Computed values

LHO pyrochlore by GGA-PBEsol → unit-cell parameter a 10.709 Å; vs experimental value: a = 10.792 Å (polycrystal, 295 K, synchrotron X-ray diffraction)
CaMgSi (space group Pnma) by revPBE → unit-cell parameter a 7.535 Å, b lattice parameter 4.462 Å, c-axis length 8.392 Å; vs experimental value: a = 7.476, b = 4.426, c = 8.301 Å (powder XRD, on the paper's own axes)
Na2SiO3 (space group Cmc21) by LAK → unit-cell parameter a 10.464 Å, b lattice parameter 6.036 Å, c-axis length 4.777 Å; vs experimental value: a = 10.43, b = 6.02, c = 4.81 Å (diffraction, on the paper's own axes)
thenardite (Na2SO4) (space group Fddd) by HSE06+D3 → unit-cell parameter a 5.793 Å, b lattice parameter 9.628 Å, c-axis length 12.170 Å; vs experimental value: a = 5.86 Å (oF56, on the paper's own axes)
columbite-type nickel(II) niobate by r2SCAN+D3 → unit-cell parameter a 13.998 Å, b lattice parameter 5.665 Å, c-axis length 5.001 Å; vs experimental value: a = 14.023, b = 5.677, c = 5.018 Å (columbite, orthorhombic, 300 K, Pbcn setting, powder XRD, on the paper's own axes)
scheelite-type barium tungsten oxide (space group I41/a) by MS2 → unit-cell parameter a 5.633 Å, c-axis length 12.693 Å; vs experimental value: a = 5.64, c = 12.689 Å (tetragonal)
C14 TiCr2 by PBE+D3 → unit-cell parameter a 4.830 Å, c-axis length 7.736 Å; vs experimental value: a = 4.932, c = 7.961 Å (MgZn2 type (C14), high-temperature phase)
spinel trisilicon tetranitride by vdW-DF2 → unit-cell parameter a 7.881 Å; vs experimental value: a = 7.738 Å (cubic spinel (gamma), powder, quoted from earlier experiment)
α-iron tetraphosphide by r²SCAN → unit-cell parameter a 4.617 Å, b lattice parameter 13.648 Å, c-axis length 6.998 Å, interaxial angle β 101.54 deg
Na6Si3OS8 (space group P21/c) by revPBE → unit-cell parameter a 7.008 Å, b lattice parameter 14.786 Å, c-axis length 17.957 Å, interaxial angle β 110.63 deg
Cs2Ag2TiS4 (space group P42/mcm) by r2SCAN+D4 → unit-cell parameter a 6.026 Å, c-axis length 13.704 Å; vs experimental value: a = 6.024, c = 13.566 Å (153 K, X-ray diffraction)
Heusler Pd2HfAl by GGA-PBE → unit-cell parameter a 6.433 Å; vs experimental value: a = 6.367 Å (295 K, powder X-ray diffraction)
Li2WO3(TeO3) (space group P21/c) by BEEF-vdW → unit-cell parameter a 5.447 Å, b lattice parameter 13.386 Å, c-axis length 8.618 Å, interaxial angle β 124.76 deg
KY(TeO3)2 (space group Pnma) by vdW-DF3-opt2 → unit-cell parameter a 13.402 Å, b lattice parameter 6.051 Å, c-axis length 8.420 Å; vs experimental value: a = 13.563, b = 5.991, c = 8.56 Å (298 K, diffraction, on the paper's own axes)
α-ThC2 (space group C2/c) by optB88-vdW → unit-cell parameter a 6.741 Å, b lattice parameter 4.263 Å, c-axis length 6.735 Å, interaxial angle β 103.85 deg; vs experimental value: a = 6.691, b = 4.231, c = 6.744 Å (monoclinic C2/c, powder, on the paper's own axes)
erbium aluminium garnet (Er3Al5O12) (space group Ia-3d) by r2SCAN0 → unit-cell parameter a 11.868 Å; vs experimental value: a = 11.98 Å (garnet)
cubic caesium silver bismuth chloride by BEEF-vdW → unit-cell parameter a 11.103 Å; vs experimental value: a = 10.775 Å (powder X-ray diffraction at room temperature)
Zr2Ag (space group I4/mmm) by r2SCAN+D3 → unit-cell parameter a 3.236 Å, c-axis length 11.983 Å; vs experimental value: a = 3.246, c = 12.004 Å (MoSi2 type)
KBO2 (space group R-3c) by vdW-DF-cx → unit-cell parameter a 12.816 Å, c-axis length 7.184 Å; vs experimental value: a = 12.79, c = 7.33 Å
chalcopyrite CdSnP2 (space group I-42d) by vdW-DF3-opt2 → unit-cell parameter a 5.931 Å, c-axis length 11.636 Å; vs experimental value: a = 5.9, c = 11.513 Å (X-ray diffraction)
LiBaB9O15 (space group R-3c) by BEEF-vdW → unit-cell parameter a 11.173 Å, c-axis length 17.198 Å; vs experimental value: a = 10.982, c = 17.067 Å (diffraction)
Heusler Pd2TiIn by revTPSS → unit-cell parameter a 6.362 Å; vs experimental value: a = 6.365 Å
cubic Sc2O3 (space group Ia-3) by HSE → unit-cell parameter a 9.823 Å; vs experimental value: a = 9.847 Å (bixbyite)
caesium hydroxide (CsOH) (space group Cmc21) by BEEF-vdW → unit-cell parameter a 4.540 Å, b lattice parameter 13.164 Å, c-axis length 4.611 Å
rhombohedral CsGeCl3 (space group R3m) by GGA-PBE → unit-cell parameter a 7.762 Å, c-axis length 9.768 Å
LBO (LBO) by GGA-PBE → unit-cell parameter a 8.513 Å, b lattice parameter 7.406 Å, c-axis length 5.255 Å; vs experimental value: a = 8.439, b = 7.372, c = 5.195 Å (123 K, diffraction, on the paper's own axes)
orthorhombic perovskite NaOsO3 by revPBE → unit-cell parameter a 5.456 Å, b lattice parameter 7.688 Å, c-axis length 5.420 Å; vs experimental value: a = 5.338, b = 5.383, c = 7.582 Å (orthorhombic perovskite, single crystal, Pbnm setting, single-crystal XRD, on the paper's own axes)
CuSO4 (space group Pnma) by GGA-PBEsol → unit-cell parameter a 8.351 Å, b lattice parameter 6.659 Å, c-axis length 4.923 Å; vs experimental value: a = 8.39, b = 6.69, c = 4.83 Å (diffraction, on the paper's own axes)
B2 RuGa (space group Pm-3m) by BEEF-vdW → unit-cell parameter a 3.041 Å; vs experimental value: a = 3.01 Å (CsCl type)
half-Heusler HfPtSn by PBE0 → unit-cell parameter a 6.338 Å; vs experimental value: a = 6.31 Å (diffraction)
chalcopyrite lithium gallium ditelluride (space group I-42d) by BLYP → unit-cell parameter a 6.513 Å, c-axis length 12.317 Å; vs experimental value: a = 6.338, c = 11.701 Å (chalcopyrite, 300 K, powder XRD)
NbS2Cl2 (space group C2/m) by DFT-LDA → unit-cell parameter a 6.093 Å, b lattice parameter 10.973 Å, c-axis length 6.425 Å, interaxial angle β 109.10 deg; vs experimental value: a = 6.278, b = 11.091, c = 6.693 Å (crystal structure determination, on the paper's own axes)